First-principles data

Task: estimate the HSE06 result for SrMn2As2 in I4/mmm.
Answer: computed least direct gap 1.38 eV

Q: What does HSE06 give for CaF2 in Fm-3m?
A: The computed least direct gap is 9.80 eV.
In the lab, CaF2 (Fm-3m) shows a smallest direct gap of 11.7 eV (fluorite, single crystal, Γ15-Γ1 interband transition, above exciton peak, reflection spectra).

Task: estimate the HSE06 result for PbFCl-type calcium hydride bromide.
Answer: computed least direct gap 5.19 eV

Q: What does r²SCAN+rVV10 give for Cd4ZnTe5 in R3m?
A: The computed least direct gap is 1.15 eV.
When Cd0.8Zn0.2Te (alloy, F-43m) is measured, the optical gap is 1.57 eV (300 K, transmission cut-on energy, optical transmission).

Q: What does r2SCAN give for Sr2(O2)F2 in C2/m?
A: The computed least direct gap is 3.75 eV.

Task: estimate the HSE06 result for Sr2Ca2Sb2O in I4/mmm.
Answer: computed least direct gap 1.54 eV

Q: What does HSE06 give for Hg3Se2Cl2 in I2_13?
A: The computed least direct gap is 2.96 eV and the computed band gap with spin-orbit coupling is 2.87 eV.
Experiment gives it a band gap of 3.2 eV and a band gap of 3.2 eV (diffuse reflectance).

Task: estimate the HSE06+D3 result for C18H5BO2NSClF10 in P-1.
Answer: computed least direct gap 4.54 eV, density 1.85 g/cm³ and energy above competing phases 429 meV/atom

Q: What does HSE06 give for Sr3AsP2 in P-62m?
A: The computed least direct gap is 1.75 eV.

Q: What does HSE06 give for palladium diphosphide (PdP2) in C2/c?
A: The computed least direct gap is 1.39 eV.

Task: estimate the HSE06 result for LiBeAs in P4/nmm.
Answer: computed least direct gap 1.92 eV

Q: What does HSE06 give for Tl2Ag2ThSe4 in C2/m?
A: The computed least direct gap is 1.63 eV.

Q: What does r²SCAN0 give for KBaP3O9·3H2O in P-1?
A: The computed least direct gap is 8.31 eV, the density is 2.77 g/cm³ and the energy above competing phases is 39 meV/atom.

Task: estimate the HSE06 result for Cu2HgGeSe3S in Cm.
Answer: computed least direct gap 0.65 eV and computed band gap with spin-orbit coupling 0.60 eV

Q: What does HSE06 give for NaBiHf2O6 in Pmn2_1?
A: The computed least direct gap is 4.62 eV, the density is 8.78 g/cm³ and the energy above competing phases is 32 meV/atom.

Task: estimate the HSE06 result for CsGdS4 in P4/nbm.
Answer: computed least direct gap 2.32 eV, density 4.44 g/cm³ and energy above competing phases 11 meV/atom